- Pt3Ge2 [Cmcm], -2.4% uniaxial strain along [010]: DFT-PBEsol V/N 15.9 Å³ per atom; vs expt.: unstrained Pt3Ge2 (Pnma): volume = 15.83 Å³/atom (diffraction)
- Mo3C2P [R32], -1% biaxial strain in the (0001) plane: PET-OMat-S (machine-learned potential) energy difference ΔE with respect to the unstrained lattice 3.382 meV atom⁻¹, ⟨σ_∥⟩ (tension positive) -4.678 GPa
- ZrPtSe4 [P2/m], +3.38% [001]/[010] shear strain: SevenNet-0+D3(BJ) (machine-learned potential) energy difference ΔE with respect to the unstrained lattice 1.112 meV atom⁻¹, shear stress 0.474 GPa
- CaAgGe [P-62m], +0.5% biaxial strain in the (0001) plane: DFT-r2SCAN strain along the (0001) plane normal -0.405 %
- Pb2HfTiO6 [I4mm], P = 5 GPa: DFT-PBEsol lowest zone-center optical phonon frequency (negative if imaginary) -69.16 cm^-1, mean high-frequency relative permittivity 7.027, mean long-wavelength refractive index 2.651, Δn (n_e − n_o) -0.050
- tetragonal BaO2 [I4/mmm], -1.6% biaxial strain in the (100) plane: MACE-MPA-0 (machine-learned potential) V/N 17.1 Å³ per atom; vs expt.: unstrained BaO2 (I4/mmm): volume = 16.33 Å³/atom (diffraction)
- YZrCl2, free-standing 2D crystal, biaxial strain ε_∥ = +2.4%: PET-MAD-S 1.6 (machine-learned potential) (remark: without LO-TO splitting) top zone-centre optical mode 290 cm^-1
- GeSi3 [C2/m], P = 1 GPa: GFN1-xTB (tight binding) V/N 22.3 Å³ per atom
- ZrTaNbN3 [C2/c], -0.5% [001] uniaxial strain: DFT (LDA) V/N 10.8 Å³ per atom
- W3Mo3Co7 [R3m]: PET-OMat-S (machine-learned potential) (remark: without LO-TO splitting) top zone-centre optical mode 371 cm^-1
- Cd2Zn3S3Se2 [R3m], (0001)-plane biaxial strain: +0.8%: WC calculated band gap E_g 1.38 eV
- rutile GeO2, -3.6% [001] uniaxial strain: rSCAN energy difference ΔE with respect to the unstrained lattice 20.15 meV atom⁻¹, uniaxial stress (+ tensile, − compressive) -19.16 GPa
- Mg2PdZn [P4/mmm], -0.5% [001] uniaxial strain: DFT-PBEsol lowest zone-center optical phonon frequency (negative if imaginary) 99.08 cm^-1
- Ba3N [P63/mcm]: PBE+D3 V/N 44.8 Å³ per atom
- Ti3Pt2CuAl6 [Imm2], (010)-plane biaxial strain: +1%: EAM (force field) V/N 16.0 Å³ per atom
- ScBN2 [R3m], fixed InBN2 cell: GW (G0W0 from PBE) calculated smallest direct gap 3.657 eV
- Ta5V5N12 [P321]: MACE-MPA-0 (machine-learned potential) formation energy per atom -1.06 eV atom⁻¹
- Ag6CTe [P-6m2]: DFT-PBE formation energy per atom 0.67 eV atom⁻¹
- wurtzite InAs: GFN1-xTB (tight binding) bulk elastic modulus 53 GPa; vs expt.: InAs (F-43m): bulk modulus = 58.4 GPa
- In2GaAsSb2 [Imm2], +2.25% [010] uniaxial strain: DFT-PBE d_max from Sb to its first coordination shell 2.895 angstrom, average Poisson strain -0.566 %
- In3GaN4 [Cm]: HSE06@PBE calculated band gap E_g 1.06 eV
- Y2ZrN2S2 [P-6m2]: vdW-DF-cx CBM effective mass 0.65 m_e
- CrZrCN [R3m], (0001)-plane biaxial strain: -0.5%: DFT-PBEsol (remark: not the ground state) V/N 10.3 Å³ per atom
- In3Cu5O4 [Pm]: DFT-PBEsol smallest first-neighbour distance of oxygen 1.816 angstrom, d_max from O to its first coordination shell 1.938 angstrom